Computed values

## zinc-blende HgSe (space group F-43m)
DFT-PBEsol results
longitudinal sound velocity v_l (polycrystalline): 2.965 km/s
transverse sound velocity v_t of the polycrystalline aggregate: 1.327 km/s
Debye temperature from elastic constants: 145.2 K
measured: Debye temperature = 151 K (zincblende, from elastic constants, low-temperature limit)

## cubic TaWTi₂ (space group F-43m)
DFT-r2SCAN results
remark: doubtful
longitudinal sound velocity v_l (polycrystalline): 4.633 km/s
transverse sound velocity v_t of the polycrystalline aggregate: 2.092 km/s
Debye temperature from elastic constants: 273.7 K

## cubic Cs₄H₃F (space group Pm-3m)
DFT-PBEsol results
longitudinal sound velocity v_l (polycrystalline): 2.499 km/s
transverse sound velocity v_t of the polycrystalline aggregate: 1.470 km/s
Debye temperature from elastic constants: 157.9 K

## cubic ordered Hf₀.₂₅Zr₀.₇₅N (space group Pm-3m)
DFT-PBEsol results
longitudinal sound velocity v_l (polycrystalline): 7.375 km/s
transverse sound velocity v_t of the polycrystalline aggregate: 4.234 km/s
Debye temperature from elastic constants: 617.0 K

## half-Heusler TiIrSb
PET-OMAD-S (machine-learned potential) results
longitudinal sound velocity v_l (polycrystalline): 4.762 km/s
transverse sound velocity v_t of the polycrystalline aggregate: 2.072 km/s
Debye temperature from elastic constants: 260.7 K

## NaCl-type NaBr
DFT-PBEsol results
longitudinal sound velocity v_l (polycrystalline): 3.458 km/s
transverse sound velocity v_t of the polycrystalline aggregate: 1.958 km/s
Debye temperature from elastic constants: 218.9 K
measured: longitudinal speed of sound = 3.355 km/s (rock salt, 295 K, Hill average of single-crystal elastic constants, ultrasonic pulse), transverse speed of sound = 1.885 km/s (298 K), Debye temperature = 224 K (NaCl structure, from elastic constants, near 0 K)

## trigonal Ba₃ZnCd₂ (space group P-3m1)
DFT-PBEsol results
longitudinal sound velocity v_l (polycrystalline): 2.815 km/s
transverse sound velocity v_t of the polycrystalline aggregate: 1.645 km/s
Debye temperature from elastic constants: 166.7 K

## B1 MgO, -1.5% biaxial strain in the (001) plane
DFT-PBEsol results
longitudinal sound velocity v_l (polycrystalline): 9.757 km/s
transverse sound velocity v_t of the polycrystalline aggregate: 6.026 km/s
Debye temperature from elastic constants: 945.1 K
measured: unstrained MgO (Fm-3m): longitudinal speed of sound = 9.32 km/s (293 K), transverse speed of sound = 5.9974 km/s; unstrained MgO (cubic, Fm-3m): Debye temperature = 950 K (single crystal)